Ir4NiCu5 [P3m1, No. 156] by HSE → calculated band gap 0.0 eV
Y4Co2InGa3 [Cm, No. 8] by r²SCAN → calculated band gap 0.0 eV
IrB2 [Pmmn, No. 59], 5 GPa by LDA (VWN) → calculated band gap 0.0 eV
V7Mo2 [C2/m], at 6 GPa by optB88-vdW → calculated band gap 0.0 eV
ordered ZnS0.25Te0.75 [R3m, No. 160] by B3LYP → calculated band gap 1.7 eV
TaPt6Sn [P4/mmm, No. 123], fixed TaPt6Ga cell by r²SCAN → calculated band gap 0.0 eV
Sc2ZrNiCu2Ga3 [Imm2] by HSE → calculated band gap 0.0 eV
MgZnHg4Se6 [Cm, No. 8] by r²SCAN → calculated band gap 0.2 eV
C22H18O2 [P-1, No. 2] by SCC-DFTB+LJ (tight binding) → calculated band gap 2.5 eV
Sr2SnH8 [C2/m] by GW (G₀W₀@r2SCAN) → calculated band gap 4.2 eV
2H-MoTe2 [P63/mmc, No. 194], (11-20)-plane biaxial strain: +1.5%, cell clamped out of plane by HISS → calculated band gap 1.3 eV; vs expt.: unstrained MoTe2 (2H, P63/mmc): band gap = 0.88 eV (300 K, infrared measurement at ambient conditions)
In5AlN4P2 [R3, No. 146] by r²SCAN → calculated band gap 0.0 eV
Y2In2SeS5 [Cm, No. 8] by HSE06+D3 → calculated band gap 1.6 eV
K3AlF6 [I4/m] by r²SCAN → calculated band gap 7.5 eV
Pb6SSe3Te2 [P3m1, No. 156] by LDA → calculated band gap 0.4 eV
Sn3Pb3S2Te4 [Pm], -1% uniaxial strain along [100] by HSE → calculated band gap 0.3 eV
ZrSn2S3Se3 [Cm] by SCAN0 → calculated band gap 1.9 eV
Sr2BiTaO6 [C2/m, No. 12] by HSE06@PBE → calculated band gap 3.5 eV
CrB-type YGe by LDA (VWN) → calculated band gap 0.0 eV; vs expt.: band gap = 0 eV (metallic, no gap)
AsOF [P21, No. 4] by M08-SO → calculated band gap 7.5 eV
Y3Au2Al7 [R-3m] by LDA → calculated band gap 0.0 eV
Pu2Ir [P-62m] by PBEsol+SOC → calculated band gap 0.0 eV
TiZnAl [P63/mmc, No. 194], uniaxial strain ∥ [1-100]: +1% by LDA → calculated band gap 0.0 eV
Fe5B2Si [I4/mcm, No. 140] by r²SCAN → calculated band gap 0.0 eV; vs expt.: band gap = 0 eV (metallic, no gap)
CoPd4Zn [P4/mmm, No. 123] by HSE → calculated band gap 0.0 eV
monoclinic Y2O3 [C2/m, No. 12] by WC → calculated band gap 3.9 eV; vs expt.: Y2O3 (Ia-3): band gap = 5.6 eV (approximate value)
H3Te2 [P1] by B3LYP → calculated band gap 2.7 eV
AlSe2 [P1] by HSE → calculated band gap 2.1 eV
In5As2P2Sb [P1], P1 order with 56% unlike pairs by r2SCANh → calculated band gap 0.8 eV
CdZn4Se4Te [R3m] by rMS-RPBEl (remark: doubtful: the gap is so narrow that the bands may be crossed or inverted) → calculated band gap 0.0 eV
WGe2 [I4/mmm, No. 139], (110)-plane biaxial strain: +2.4%, cell clamped out of plane by optB88-vdW → calculated band gap 0.0 eV
Ba2Pb4TiO8 [I4/mmm, No. 139] by r²SCAN → calculated band gap 0.8 eV